Computed values

Formula, Symmetry, Case, Method, Total magnetic moment per atom [μB/atom], measured
Gd2Ge2Mg, P4/mbm, "(100) biaxial strain, ε = +1%", PBEsol, 2.83, -
orthorhombic iron selenide, Cmme, "(001)-plane biaxial strain: +1.5%, cell clamped out of plane", HSE06, 0.00, -
BaMnSb2, I4/mmm, at 4 GPa, r2SCAN, 0.00, -
Cl3FeK, Pnma, "(010)-plane biaxial strain: +1.5%, cell clamped out of plane", PBEsol, 0.80, -
MnNi9PtRu, P4mm, -, PBEsol, 0.50, -
BaLa2FeO5, P4/mbm, -, r2SCAN, 0.44, -
Sr3MnPtO6, R-3c, -, PBE+U, 0.00, -
Mn3NiN (manganese nickel nitride), P4/mmm, -1% axial strain in the [110] direction, PBE, 0.93, -
AlCuMnZn, P4mm, at a pressure of 8 GPa, PBE, 0.58, -
MnNiRhSn, F-43m, "(111) biaxial strain, ε = +3%", rSCAN, 1.23, "unstrained MnNiRhSn (L2_1 Heusler, Fm-3m): saturation moment per atom = 1.01 μB"
Ca2FeO3Cl, -, "sheet, +1% biaxial strain in its plane", r2SCAN, 0.68, -
Fe2OSe, Cmmm, -, optB86b-vdW+U, 0.00, -
rutile-type vanadium(II) fluoride, -, "(001) biaxial strain, ε = +1%", PBE+U, 1.00, -
FeNi, Pm-3m, -, r2SCAN, 1.91, "Fe0.5Ni0.5 (alloy, Fm-3m): saturation moment per atom = 1.65 μB (magnetisation)"
Fe7In16Zr6, I4/mmm, -, PBE, 0.09, -
FeCr2S4 (iron chromium sulfide), Fd-3m, at a pressure of 5 GPa, PBEsol, 0.77, "FeCr2S4 (spinel, Fd-3m) at ambient pressure: saturation moment per atom = 0.227 μB"
O8Sb2V3, P21/c, -, r2SCAN, 0.39, -
rutile chromium dioxide, -, -, WC, 0.67, saturation moment per atom = 0.677 μB (extrapolated to 0 K)
RbZrFeAs2, I-4m2, spins alternating (101) planes, LDA, 0.00, -
HfPtTe6V, P3m1, -, PBE+D3(BJ), 0.17, -
CaEuMn4P4, P2/m, -, PBE, 1.48, -
CdMn2Sb, P-6m2, -, PBEsol, 1.82, -
O14P4SrV2, P-1, -, PBE+U, 0.19, -
BFe3Ga, Pm-3m, ferromagnetic, PBEsol, 0.83, -